Relaxed structures from a DFT study of Te on Ge's site in Ge (Fd-3m)

They can include metastable forms and reference structures, such as a clean host or a free molecule. Learned potentials proposed many of the starting structures, and made any amorphous part.

A periodic cell (Ge53Te), relaxed in r2SCAN with forces of up to 0.13 eV/Å left:
54
Lattice="8.5147 -8.5147 0 8.5147 0 8.5147 0 -8.5147 8.5147" pbc="T T T"
Te 8.775 -8.263 1.2
Ge 4.983 -3.531 2.136
Ge 7.653 -6.124 2.251
Ge 2.386 -0.874 2.258
Ge 9.26 -10.691 3.567
Ge 6.347 -7.763 3.556
Ge 3.552 -4.961 3.554
Ge 7.853 -9.174 4.891
Ge 4.921 -6.39 4.986
Ge 10.667 -6.36 4.951
Ge 2.12 -3.601 4.995
Ge 7.799 -3.533 4.98
Ge 4.978 -0.716 4.982
Ge 6.438 -10.589 6.322
Ge 12.053 -10.657 6.379
Ge 3.512 -7.791 6.442
Ge 9.245 -7.783 6.368
Ge 6.372 -4.972 6.377
Ge 9.233 -13.521 6.452
Ge 7.653 -0.866 7.608
Ge 7.834 -12.004 7.749
Ge 5.022 -9.194 7.747
Ge 10.657 -9.207 7.779
Ge 7.819 -6.371 7.777
Ge 13.5 -6.347 7.787
Ge 4.896 -3.618 7.779
Ge 10.68 -3.53 7.786
Ge 1.96 -6.558 7.939
Ge 11.989 -13.554 9.213
Ge 6.375 -13.366 9.176
Ge 3.662 -10.656 9.175
Ge 14.826 -10.718 9.176
Ge 9.238 -10.616 9.217
Ge 6.411 -7.791 9.216
Ge 12.076 -7.775 9.195
Ge 9.249 -4.953 9.195
Ge 10.667 -12.035 10.614
Ge 7.821 -9.207 10.635
Ge 13.501 -9.199 10.587
Ge 4.99 -6.365 10.617
Ge 10.66 -6.367 10.619
Ge 7.826 -3.531 10.592
Ge 14.929 -13.456 12.034
Ge 12.094 -10.612 12.03
Ge 12.138 -16.287 12.094
Ge 9.261 -13.4 12.093
Ge 6.405 -10.623 12.067
Ge 9.244 -7.785 12.054
Ge 13.519 -12.025 13.437
Ge 10.685 -9.196 13.449
Ge 7.832 -6.348 13.453
Ge 9.275 -10.648 14.846
Ge 14.896 -16.271 14.851
Ge 12.101 -13.443 14.868

A periodic cell (Ge53Te, charge -2), relaxed in r2SCAN:
54
Lattice="8.5147 -8.5147 0 8.5147 0 8.5147 0 -8.5147 8.5147" pbc="T T T"
Te 8.587 -8.459 0.987
Ge 5.018 -3.5 2.146
Ge 7.732 -6.3 2.177
Ge 2.221 -0.792 2.188
Ge 9.27 -10.684 3.578
Ge 6.35 -7.76 3.57
Ge 3.577 -4.937 3.567
Ge 7.839 -9.19 4.901
Ge 10.67 -6.353 4.923
Ge 4.955 -6.371 4.998
Ge 2.144 -3.563 5.007
Ge 7.861 -3.543 4.965
Ge 4.97 -0.649 4.968
Ge 6.43 -10.598 6.352
Ge 12.1 -10.642 6.398
Ge 9.25 -7.777 6.361
Ge 3.517 -7.733 6.445
Ge 6.384 -4.93 6.393
Ge 9.298 -13.511 6.453
Ge 7.096 -1.424 7.001
Ge 7.852 -12.025 7.748
Ge 5.001 -9.175 7.747
Ge 10.669 -9.198 7.78
Ge 7.827 -6.359 7.779
Ge 13.516 -6.305 7.798
Ge 10.724 -3.517 7.8
Ge 4.93 -3.585 7.862
Ge 1.912 -6.603 7.956
Ge 11.978 -13.56 9.157
Ge 6.416 -13.387 9.219
Ge 3.644 -10.616 9.22
Ge 9.246 -10.615 9.219
Ge 14.9 -10.648 9.249
Ge 6.406 -7.778 9.22
Ge 12.088 -7.758 9.208
Ge 9.268 -4.943 9.21
Ge 10.674 -12.068 10.597
Ge 7.825 -9.198 10.642
Ge 13.485 -9.2 10.628
Ge 4.953 -6.351 10.599
Ge 10.668 -6.362 10.647
Ge 7.828 -3.548 10.634
Ge 12.072 -16.293 12.04
Ge 9.246 -13.469 12.034
Ge 14.924 -13.477 12.035
Ge 12.068 -10.616 12.03
Ge 6.424 -10.603 12.116
Ge 9.246 -7.78 12.085
Ge 13.516 -12.026 13.436
Ge 10.7 -9.2 13.482
Ge 7.83 -6.326 13.485
Ge 14.906 -16.227 14.888
Ge 12.102 -13.443 14.88
Ge 9.319 -10.645 14.887
